Au$_3$In$_2$ in Fddd, no. 70 was studied in PET-MAD-S 1.6 (machine-learned potential), where its volume equals 21 Å³ per atom.
Mo1 O6 Sr2 Ti1 in Fm-3m was studied in PBEsol, where its volume equals 12 Å³ per atom.
Ra$_4$SrTe$_5$ in R-3m, no. 166 was studied in PBEsol, where its volume equals 44 Å³ per atom.
IrCo$_2$PdGa$_4$ in R-3m, no. 166 was studied in HSE12s (remark: doubtful), where its volume equals 14 Å³ per atom.
Bi$_2$O$_2$S in Pnnm, no. 58 (at 6 GPa) was studied in r2SCAN, where its volume equals 17 Å³ per atom.
Co$_3$Al$_4$ in I4/mmm, no. 139 was studied in r2SCAN (remark: doubtful), where its volume equals 13 Å³ per atom.
V$_3$Zn$_2$ in I4/mmm, no. 139 was studied in r2SCAN, where its volume equals 13 Å³ per atom.
Fe2P-type Pd$_2$Si (+2% biaxial strain in the (10-10) plane) was studied in HISS, where its volume equals 14 Å³ per atom. Experiment gives unstrained Pd2Si (P-62m) a volume of 13.94 Å³/atom (diffraction).
ZrMoSi$_2$C$_4$ in P3m1, no. 156 was studied in PBEsol, where its volume equals 12 Å³ per atom.
Ag$_2$AsPO$_6$ in C2/m, no. 12 was studied in HSE06, where its volume equals 12 Å³ per atom.
Within OFR2, TiCr$_5$Ga$_2$ in P-4m2, no. 115 is found to have a volume of 12 Å³ per atom.
Within MACE-MPA-0 (machine-learned potential), Ta11Cr in Cmmm (+2.4% biaxial strain in the (001) plane) is found to have a volume of 18 Å³ per atom.
Within PET-OMat-S (machine-learned potential), Ca2LaInS4 in P2/m is found to have a volume of 26 Å³ per atom.
TaPt6Pb in P4/mmm was studied in HSE06, where its volume equals 16 Å³ per atom.
Within PET-OMat-S (machine-learned potential), Sc$_3$CoIn$_3$Ge$_2$ in P-62m, no. 189 is found to have a volume of 20 Å³ per atom.
Li$_3$MgTl$_4$ in P-4m2, no. 115 was studied in PBEsol, where its volume equals 23 Å³ per atom.
Within rSCAN, Ti$_7$Te in Fm-3m, no. 225 is found to have a volume of 17 Å³ per atom.
KRuO$_3$ in R-3, no. 148 (+3% biaxial strain in the (0001) plane) was studied in MACE-MPA-0 (machine-learned potential), where its volume equals 16 Å³ per atom.
Within MACE-MPA-0 (machine-learned potential), LaFeCuAl$_5$ in Imm2, no. 44 is found to have a volume of 17 Å³ per atom.
ordered Nb$_3$In$_{0.25}$Al$_{0.75}$ in Pmmm, no. 47 (-0.75% uniaxial strain along [010]) was studied in PBEsol, where its volume equals 17 Å³ per atom.
Within PBEsol, chalcopyrite CdSnAs$_2$ is found to have a volume of 28 Å³ per atom.
TiO$_2$ in Cmc2$_1$, no. 36 was studied in SevenNet-0 (machine-learned potential), where its volume equals 25 Å³ per atom. As measured, TiO2 (P42/mnm) has a volume of 10.39 Å³/atom (diffraction).
Within PET-OMat-S (machine-learned potential), PtGe$_7$SeTe$_7$ in Cm, no. 8 is found to have a volume of 27 Å³ per atom.
Within GFN1-xTB (tight binding), rock-salt InAs in Fm-3m (at 1 GPa) is found to have a volume of 19 Å³ per atom. Experiment gives InAs (F-43m) at ambient pressure a volume of 27.79 Å³/atom (diffraction).
Within r2SCAN, Mg$_2$PbHg$_4$Te$_7$ in R3m, no. 160 is found to have a volume of 37 Å³ per atom.
Within MS-B86bl, BiGa$_3$N$_4$ in Pmm2, no. 25 is found to have a volume of 13 Å³ per atom.
Within r2SCAN, Mo$_2$Co$_3$Al in P4/mmm, no. 123 is found to have a volume of 12 Å³ per atom.
TiMn$_2$Se$_6$ in P-3m1, no. 164 (at 4 GPa) was studied in r2SCAN+rVV10, where its volume equals 20 Å³ per atom.
C$_4$H$_{10}$ in P2$_1$/c, no. 14 (-3.6% biaxial strain in the (001) plane) was studied in r2SCAN+D3(BJ) (remark: doubtful: two programs disagree under rVV10), where its volume equals 7 Å³ per atom.
Within r2SCAN, Sr$_6$ZnAl in Cmmm, no. 65 is found to have a volume of 43 Å³ per atom.
Within PET-OMat-S+D3(BJ) (machine-learned potential), α-As2Te3 in C2/m is found to have a volume of 28 Å³ per atom. Measurements on As2Te3 (C2/m) find a volume of 28.47 Å³/atom (diffraction).
Within LDA, Cu$_4$SnSb in P4mm, no. 99 is found to have a volume of 15 Å³ per atom.